DFT results

Compound	Symmetry	Theory	Remark	Theoretical band gap [eV]	measured
hexagonal GaTe	P63/mmc	G0W0 with spin-orbit coupling	-	1.1	GaTe (P63/mmc): smallest direct gap = 1.45 eV (film, optical transmission)
ordered Ba0.75Sr0.25F2	I4/mmm, tetragonal	DFT-HSE06	-	8.7	-
CsSc4FeOsTe2	Cmmm, orthorhombic	DFT-r2SCAN	-	0.0	-
NaMo2(PO4)3	R-3c, rhombohedral	DFT-HSE06	-	1.9	-
LiFe2Ir4Ga	Pmm2, orthorhombic	DFT-r2SCAN	-	0.0	-
Ca3GaO	Imma, orthorhombic	DFT-r2SCAN	-	0.0	-
Cu8Mo3O16(SO4)	Pm, monoclinic	DFT-HSE06	-	3.1	-
dysprosium sesquioxide (Dy2O3)	Pnma, orthorhombic	DFT-HSE06	4f levels left out	4.2	Dy2O3 (Ia-3): band gap = 5.0 eV
NaLa12Sn2VO24	R3, rhombohedral	DFT-HSE06	-	3.3	-
Pt5Ge4	I4/m	DFT-PBEsol	-	0.0	-
chalcopyrite copper indium ditelluride	-	DFT-HSE06	-	1.0	band gap = 1.06 eV
SiAs2Se4	P42/m	r2SCAN+rVV10	-	1.6	-
NaY11Zr3TcO24	P1	DFT-HSE06	-	2.4	-
BaAcSiO3N	P21/c, monoclinic	DFT-HSE06	-	4.2	-
spinel CdCr2Se4	Fd-3m	DFT-HSE06	-	1.3	band gap = 1.16 eV (20 K)
Cs3HgInTeS3	P21/c, monoclinic	DFT-HSE06	-	2.5	-
Ni2TaGa	Fm-3m	DFT-r2SCAN	-	0.0	-
Co9Ga8Sb2	C2/m, monoclinic	DFT-r2SCAN	-	0.0	-
HgScAlSiO6	C2, monoclinic	DD-RSH-CAM with spin-orbit coupling	-	5.2	-
CsZrTe2	R-3m, rhombohedral	r2SCAN+rVV10	-	0.0	-
ordered Ge0.875Si0.125O2	P2, monoclinic	DFT-HSE06	-	5.6	-
manganese orthoarsenate (Mn3(AsO4)2)	P4332, cubic	DFT-HSE06	-	3.1	-
LiSbTe2	P-3m1, trigonal	DFT-HSE06	-	1.0	-
Zn2SiO4	I-42d	DFT-HSE06	-	4.7	Zn2SiO4 (willemite, R-3): band gap = 5.4 eV